Calculated properties

A (100) slab of TlAuS2 in No. 127 (d_slab = 7.4 Å) was studied in vdW-DF3-opt2, where its IP equals 5.53 eV.
Within BLYP, Zr substituting for Ti in TiWMn4 in F-43m (1 in 4) is found to have a density of states within about 0.4 eV of the Fermi energy of 1.452 states/eV per atom.
Within hybrid DFT (HSE06), Rh3MnTi4 in No. 123 is found to have a density of states within about 0.2 eV of the Fermi energy of 0.588 states/eV per atom.
Within DFT (r2SCAN), the (010) surface of PdNiSn4 in P21/c (10.4 Å film) is found to have a density of states within about 0.2 eV of the Fermi energy of 0.361 states/eV per atom.
CoIr2Ru2 in No. 160 was studied in SOGGA, where its computed E_gap equals 0.00 eV.
Within hybrid DFT (HSE06), a vanadium dopant on a silicon site in wurtzite-stannite CdCu2SiS4 (1 out of 4) (remark: doubtful) is found to have a computed width of the largest electronic gap close to E_F of 1.273 eV. As measured, undoped CdCu2SiS4 (Pmn21) has a band gap of 2.52 eV (powder, UV/Vis/NIR diffuse reflectance).
Within hybrid DFT (HSE06), a (101) slab of Zn2Ni3W in No. 123 (d_slab = 12.9 Å) is found to have a computed E_gap of 0.00 eV.
Within DFT (PBEsol), Al8AuCu3Ca in No. 12 is found to have a formation energy of -0.30 eV atom⁻¹.